Experiment gives Cu5Yb (P6/mmm) a volume of 14.85 Å³/atom (diffraction). r²SCAN gives CaCu5-type Cu5Yb a mean atomic volume of 14.5 A^3/atom.
r²SCAN+rVV10 gives ZnCsSb (No. 194) a magnetization M of 0.00 μ_B/atom.
r²SCAN gives PtRaSi (No. 187) a crystallographic density Dx of 9.28 g/cm3, an energy relative to competing phases of 194 meV atom⁻¹, an atomization energy per atom of 4.69 eV atom⁻¹ and a N(EF) of 0.81 per eV per atom.
r²SCAN+rVV10 predicts that a (331) slab of Pd2Rb (No. 227) has a surface formation energy of 0.86 J/m2.
r²SCAN predicts that double perovskite TaScCa2O6 has a magnetization M of 0.00 μ_B/atom.
r²SCAN predicts that Si: the Si(001) surface with 1 B and 1 C added, structure 9dd820 has a total energy change from the initial state of -0.37 eV.
r²SCAN+rVV10 predicts that CsSbO3 (R-3) has a mean atomic volume of 18.5 A^3/atom.
derived from HSE06, and from the study of self-trapping (r²SCAN+rVV10, with the carrier's self-interaction removed) predicts that Sc2Cs3I2Cl7 (No. 15) has a calculated bandgap minus the depth of the self-trapped hole (STH) level of 2.59 eV.